Simulation summary

Calculations on strontium magnesium antimonide (SrMg5Sb4) in P-3m1, trigonal with PET-OMAD-S (machine-learned potential) yield an elastic constant C44 of 21.21 GPa, a Poisson's ratio (Hill average) of 0.286, a longitudinal speed of sound in a polycrystal of 4.012 km/s, a transverse speed of sound in a polycrystal of 2.195 km/s and an elastic Debye temperature of 241.1 K.
Calculations on the Sc-Ru-Sn compound Sc2Ru3Sn in C2/m, monoclinic with DFT-PBEsol yield a density of states within about 0.4 eV of the Fermi level of 0.790 states/eV per atom.
With rev-vdW-DF2, we obtain for Al3BN2P2 in P-4m2, tetragonal (remark: without LO-TO splitting) a top optical phonon of 710 cm⁻¹.
Calculations on Cd6TeS4Se in Cm, monoclinic with DFT-PBEsol (remark: doubtful) yield a static permittivity of 10.4.
Calculations on lanthanum nickel phosphide (LaNi2P2) in I4/mmm, tetragonal (at a pressure of 5 GPa) with MS0 yield a volume of 14.6 Å³ per atom. In experiments on LaNi2P2 (I4/mmm) at ambient pressure, the volume is 15.47 Å³/atom (diffraction).
Calculations on tin silicide (Sn3Si7) in I-4m2, tetragonal (ε = +3% along [110], all other strain components zero) with DFT-HSE06 yield an energy relative to the unstrained cell of 8.196 meV/atom and a uniaxial stress, positive in tension of 3.662 GPa.
Calculations on sodium zinc oxide (Na2ZnO2) in I4/mmm, tetragonal with DFT-PBEsol yield an energy of formation of -1.35 eV per atom. Experimentally, Na2ZnO2 (phase not stated) has a formation enthalpy of -188 kcal/mol (298 K).
With DFT-HSE06, we obtain for ilmenite-type magnesium metagermanate a volume of 9.7 Å³ per atom. Measurements on it find a volume of 9.67 Å³/atom (diffraction).
With GAM, we obtain for Al6P3AsSb2 in P3m1, trigonal an energy of formation of 0.23 eV per atom.
Calculations on alpha-bismuth oxide with DFT-r2SCAN yield a volume of 16.7 Å³ per atom. Measurements on Bi2O3 (P21/c) find a volume of 16.51 Å³/atom (diffraction).
With PET-OMat-S (machine-learned potential), we obtain for silver tin telluride (Ag2SnTe3) in Cmc21, orthorhombic an energy of formation of -0.15 eV per atom.
With DFT-r2SCAN, we obtain for Cu2CdSiSe2Te2 in C2, monoclinic a volume of 25.1 Å³ per atom.